LDA run on ZrV₂S₃Se₃ (space group #156) finished: total magnetic moment per atom = 0.2 μB/atom
PET-OMAD-S (machine-learned potential) run on PtSe (space group #131) finished: min. optical phonon freq. at Γ (imag. as negative) = 86.78 cm-1
GGA-PBEsol run on ZrTiAg (space group I4mm), -2% uniaxial strain along [100] finished: computed Eg = 0.0 eV
PET-OMat-S (machine-learned potential) run on In₂Ga₄P₃As₃ (space group #156) finished: c44 = 31.71 GPa, Poisson's ratio (Voigt–Reuss–Hill average) = 0.257, theoretical Vickers hardness (Hv, empirical model) = 5.309 GPa, longitudinal sound speed in the polycrystalline material = 4.770 km s⁻¹, transverse sound velocity vt of the polycrystalline aggregate = 2.727 km s⁻¹, θD from elastic constants = 312.0 K
optB86b-vdW run on PtNO₂F₆ (space group #65), pressurized to 1.5 GPa finished: density of states within about 0.2 eV of the Fermi energy = 0.672 states/eV per atom, spin polarisation of the electronic states near the Fermi level = -69.31 %, maximum site-projected spin moment = 0.455 Bohr magnetons
GGA-PBEsol run on Cu₃Te₂ (space group #155), in the unit cell of Pd₃Te₂ finished: (ρλ)_c = 11.97 10⁻¹⁶ Ω m²
LDA run on Zr₃VCN (space group #44) finished: computed Eg = 0.0 eV
GGA-PBEsol run on RuIrGe₂ (space group #123) finished: min. optical phonon freq. at Γ (imag. as negative) = 93.53 cm-1
LDA run on Ti₂SSeTe₂ (space group #156) finished: formation enthalpy = -0.9 eV per atom
PBEsol+D3(BJ) run on Cs₃RbS₂ (space group #115) finished: computed Eg = 2.0 eV
GGA-PBEsol run on Sr₄SeTe₃ (space group #65) (remark: doubtful) finished: CBM effective mass = 0.34 m0
rev-vdW-DF2 run on BaZn₂P₂ (space group #164), in the unit cell of SrZn₂P₂ finished: directional harmonic mean hole mass ⟨1/mh*⟩⁻¹ = 0.221 m0
HSE run on MoTiCN (space group R3m), at 7.5 GPa finished: min. optical phonon freq. at Γ (imag. as negative) = 181.3 cm-1
evGW0@r2SCAN run on MgTiRhIn (space group #216), in the unit cell of MgTiRhAl finished: computed minimum direct band gap = 1.628 eV
WC run on silver aluminium telluride (space group #84) (remark: without LO-TO splitting) finished: top zone-centre optical mode = 364 cm-1
LDA run on TaPtGa (space group #194) (remark: without LO-TO splitting) finished: top zone-centre optical mode = 245 cm-1
MACE-MPA-0+D3(BJ) (machine-learned potential) run on SrAgBi (space group #194) finished: volume = 28 Å³ per atom [experiment: volume 29.10 Å³/atom (diffraction)]
PET-OMat-S (machine-learned potential) run on CaCuSb (space group #194), in the unit cell of CaCuAs (remark: without LO-TO splitting) finished: top zone-centre optical mode = 280 cm-1
r²SCAN run on Cs₂CaClI₃ (space group #71) finished: formation enthalpy = -2.1 eV per atom
PET-MAD-S 1.6 (machine-learned potential) run on Ir₃Al₅ (space group #10) finished: min. optical phonon freq. at Γ (imag. as negative) = 75.37 cm-1
r²SCAN run on Cu₃CdZn₂Te₆ (space group #156) finished: volume = 28 Å³ per atom
PET-OMat-S+D3(BJ) (machine-learned potential) run on Mg₂Zn₂Se₃S (space group #7) finished: mixing energy relative to MgZnS₂ and MgZnSe₂ in the Pna21 structure = 1.259 meV/atom
TPSS run on Ca₂MgPAs (space group #36), (010) plane strained biaxially by +2.4%, remaining dimensions unchanged finished: computed minimum direct band gap = 1.622 eV
r2SCAN+D3(BJ)+SOC run on TaPd₅ (space group #65) finished: density of states within about 0.2 eV of the Fermi energy = 0.480 states/eV per atom
LDA run on TiRhNi₂ (space group #139), pressurized to 4.5 GPa finished: volume = 12 Å³ per atom
r²SCAN run on Sb₂SO₆ (space group #15) (remark: doubtful: two programs disagree under PBEsol) finished: volume = 14 Å³ per atom
HSE run on NaSrAs (space group #216) finished: computed minimum direct band gap = 2.138 eV
r²SCAN run on YZn₂Ge (space group #38) finished: volume = 19 Å³ per atom
r2SCAN-L run on MnFe₂Ni (space group #139), (001) plane strained biaxially by +2%, remaining dimensions unchanged finished: density of states within about 0.2 eV of the Fermi energy = 1.178 states/eV per atom, average Fermi velocity = 2.117 10⁵ m/s, spin polarisation of the electronic states near the Fermi level = 3.06 %, maximum site-projected spin moment = 3.123 Bohr magnetons
SevenNet-0 (machine-learned potential) run on Ga₃In₂P₄Sb (space group #8) finished: min. optical phonon freq. at Γ (imag. as negative) = 48.09 cm-1
revM11 run on Sr₂SbBr (space group #123) finished: computed Eg = 4.5 eV
r²SCAN run on Ta₅Fe (space group #65) finished: min. optical phonon freq. at Γ (imag. as negative) = 112.3 cm-1